How well do first-principles methods describe A15 Cr3Os?

Band gap
- calculated, PBEsol: 0.00 eV
- calculated, PBEsol+SOC: 0.00 eV
- calculated, SCAN: 0.00 eV
- calculated, PBE: 0.00 eV
- calculated, M06-SX: 0.00 eV
- calculated, TPSS: 0.00 eV
- calculated, WC: 0.00 eV
- calculated, PBEsol+DMFT: 0.00 eV
- calculated, r2SCAN: 0.00 eV
- calculated, LDA: 0.00 eV
- calculated, HSE06: 0.00 eV
- calculated, GAM: 0.00 eV
- expt.: 0 eV (A15, a metal, no gap)

Volume
- calculated, MACE-MPA-0 (machine-learned potential): 12.34 Å³/atom
- calculated, PET-OMAD-S (machine-learned potential): 12.09 Å³/atom
- calculated, SCAN: 11.97 Å³/atom
- calculated, GAM: 12.26 Å³/atom
- calculated, PBEsol: 12.11 Å³/atom
- calculated, r2SCAN: 12.19 Å³/atom
- calculated, PBE: 12.49 Å³/atom
- expt.: 12.85 Å³/atom (diffraction)
- expt.: 12.79 Å³/atom (diffraction)

Lattice constant a
- calculated, PBE: 4.64 Å
- calculated, r2SCAN: 4.603 Å
- expt.: 4.684 Å (diffraction)
- expt.: 4.677 Å (Cr3Si type)